First-principles data

gamma-Nb4N3(100) surface, 8.7 Å film by DFT (PBEsol) => surface energy 1.87 J/m²
hcp Zn in P63/mmc, (0001) surface, 9.9 Å film by DFT (PBE) => surface energy 0.29 J/m² [measured: surface energy = 0.575 J/m² (hcp, single crystal, (0001) face, cleavage)]
HfTiSi2(100) surface in Pmn2_1, no. 31, 9.2 Å film by PW91 (remark: doubtful: it includes the strain energy of another functional's geometry) => surface energy 1.84 J/m²
Pt2GeSi(010) surface in P2_1/m, no. 11, 5.5 Å film by DFT (PBEsol) => surface energy 1.53 J/m²
HfPdBi in I4mm, (110) surface, 11.9 Å film by DFT (PBE) => surface energy 0.98 J/m²
Si2C in C2221, (010) surface, 7.3 Å film by DFT (PBEsol) (remark: doubtful: it includes the strain energy of another functional's geometry) => surface energy 1.68 J/m²
Ni3AuIn2 in I4mm, (100) surface, 7.8 Å film by DFT (PBEsol) => surface energy 1.33 J/m²
PdNiGe2(100) surface in Pmn2_1, no. 31, 7.1 Å film by DFT (PBE) => surface energy 1.18 J/m²
ZrSiO4(110) surface in F-43m, no. 216, 8.8 Å film by r2SCAN meta-GGA (remark: doubtful: it includes the strain energy of another functional's geometry) => surface energy 1.55 J/m²
tetragonal rutile VO2(001) surface, 5.7 Å film by DFT (PBE) => surface energy 0.97 J/m²
WP2 in Cmc21, (010) surface, 16.7 Å film by DFT (PBEsol) => surface energy 1.70 J/m²
Pb2SeTe in P4mm, (110) surface, 12.7 Å film by DFT-LDA (remark: doubtful: it includes the strain energy of another functional's geometry) => surface energy 0.25 J/m²
IrCoSi2 in P21, (100) surface, 4.6 Å film by revPBE (remark: doubtful: it includes the strain energy of another functional's geometry) => surface energy 1.56 J/m²
TaAs2(100) surface in C2/m, no. 12, 12.3 Å film by PET-OMat-S (machine-learned potential) => surface energy 1.23 J/m²
HfTiGe2(010) surface in Amm2, no. 38, 3.8 Å film by DFT (PBE) => surface energy 1.66 J/m²
Au9HgSn2 in C2, (100) surface, 4.4 Å film by PET-MAD-S 1.6 (machine-learned potential) => surface energy 0.72 J/m²
Cu2As(100) surface in P4/nmm, no. 129, 5.6 Å film by MACE-MPA-0 (machine-learned potential) => surface energy 0.74 J/m²
face-centered cubic Li(001) surface, 8.6 Å film by MEAM (force field) => surface energy 0.41 J/m²
zinc-blende CuCl(110) surface in F-43m, no. 216, 16.9 Å film by PET-OMat-S (machine-learned potential) => surface energy -0.21 J/m²
rock-salt InTe(001) surface, 9.4 Å film by DFT-LDA (remark: doubtful: it includes the strain energy of another functional's geometry) => surface energy 0.39 J/m²
InGa4As5(11-20) surface in R3m, no. 160, 8.1 Å film by DFT (PBEsol) => surface energy 0.61 J/m²
Pt(001) surface in Fm-3m, no. 225, 6.0 Å film by MACE-MPA-0 (machine-learned potential) => surface energy 1.94 J/m² [measured: Pt (Fm-3m): mean surface energy = 2.49 J/m² (by extrapolating the liquid's surface tension to 0 K)]
monoclinic ZrO2(010) surface, 5.2 Å film by MACE-MPA-0+D3(BJ) (machine-learned potential) => surface energy 2.53 J/m² [measured: ZrO2 (monoclinic, P21/c): mean surface energy = 1.9 J/m² (surface enthalpy, derived from experimental data)]
Li2CdSiGe2 in R3m, (11-20) surface, 8.7 Å film by PBEsol+D3(BJ) (remark: doubtful: it includes the strain energy of another functional's geometry) => surface energy 0.81 J/m²
CuAu-type NaBi(110) surface, 9.6 Å film by r2SCAN meta-GGA (remark: doubtful: it includes the strain energy of another functional's geometry) => surface energy 0.26 J/m²
MgAg2(001) surface in Immm, no. 71, 8.8 Å film by DFT-LDA => surface energy 1.41 J/m²
zinc-blende BP(110) surface, 8.0 Å film by DFT-LDA (remark: doubtful: it includes the strain energy of another functional's geometry) => surface energy 2.37 J/m²
B2 RhAl in Pm-3m, (110) surface, 8.5 Å film by DFT (PBE) => surface energy 1.79 J/m²
V2Al5(100) surface in P4/mbm, no. 127, 9.0 Å film by revPBE (remark: doubtful: it includes the strain energy of another functional's geometry) => surface energy 1.90 J/m²
ZrTi3 in P63/mmc, (0001) surface, 9.4 Å film by rev-vdW-DF2 (remark: doubtful: it includes the strain energy of another functional's geometry) => surface energy 2.03 J/m²
WGeSi in Cmmm, (010) surface, 16.2 Å film by PET-MAD-S 1.6 (machine-learned potential) => surface energy 1.60 J/m²
KY2AgO4(010) surface in C2/m, no. 12, 6.8 Å film by DFT (PBE) (remark: doubtful: it includes the strain energy of another functional's geometry) => surface energy 0.85 J/m²